WC predicts that Nb6InGa (Pm-3) has a volume of 17.6 Å³ per atom.
MACE-MPA-0 (machine-learned potential) predicts that Sc₄SiPS₂ (I-4m2, No. 119) has a volume of 18.6 Å³ per atom.
GFN1-xTB (tight binding) gives ZrTiV4N2 (Imma) a volume of 11.3 Å³ per atom.
DFT-PBEsol predicts that Ni₅O₈ (C2/m, No. 12) (remark: not the ground state; doubtful) has a volume of 9.2 Å³ per atom.
DFT (r2SCAN) gives VTa₂N₃ (R32, No. 155) a volume of 10.1 Å³ per atom.
OFR2 gives Nb₂TaSi₄Ge₂ (P1, No. 1) a volume of 14.9 Å³ per atom.
DFT-PBEsol gives InAg₂ (Pnma, No. 62) a volume of 18.2 Å³ per atom.
AM05 gives SnSr₃Ba₃GeO₂ (R-3m, No. 166) a volume of 28.5 Å³ per atom.
PET-OMat-S (machine-learned potential) gives In2AlPSb2 (I-4m2) a volume of 30.9 Å³ per atom.
DFT-PBEsol predicts that Cu₄PbBaO₄ (I-4m2, No. 119) has a volume of 15.4 Å³ per atom.
DFT (r2SCAN) predicts that FeSc₄Te (C2/c, No. 15) has a volume of 22.2 Å³ per atom.
DFT (r2SCAN) gives InAu₃Sc₄ (R-3m, No. 166) a volume of 20.1 Å³ per atom.
DFT-PBEsol gives Rh₂LaSi₂ (Fmmm, No. 69) a volume of 17.1 Å³ per atom.
PET-OMAD-S (machine-learned potential) gives Y4CTe2 (C2/m) a volume of 24.0 Å³ per atom.
PET-OMat-S (machine-learned potential) gives NaCsTe (P4/nmm, No. 129) a volume of 41.6 Å³ per atom.
DFT (r2SCAN) gives GaInCu₄Zr₁₀ (Cmmm, No. 65) a volume of 19.3 Å³ per atom.
SG4 gives Pb₂CN₂BrCl (Cm, No. 8) a volume of 22.0 Å³ per atom.
MACE-MPA-0 (machine-learned potential) gives Sr2ZrO4 (Pbam) a volume of 15.4 Å³ per atom.
DFT-PBEsol predicts that Ba₂SeS₃ (P1, No. 1) has a volume of 29.2 Å³ per atom.
DFT (r2SCAN) predicts that Zn₂SrCs₂Se₄ (C2/m, No. 12) has a volume of 31.5 Å³ per atom.
In the lab, Nb (Im-3m) shows a volume of 18.07 Å³/atom (diffraction). rSCAN predicts that body-centered cubic niobium has a volume of 17.9 Å³ per atom.
SevenNet-l3i5 (machine-learned potential) gives GaIn₃PSb₃ (Cm, No. 8) a volume of 32.0 Å³ per atom.
HISS gives AlIrO₄ (I4₁md, No. 109) a volume of 9.5 Å³ per atom.
MACE-MPA-0 (machine-learned potential) gives Rh4Ni3Ag (P-4m2) a volume of 13.5 Å³ per atom.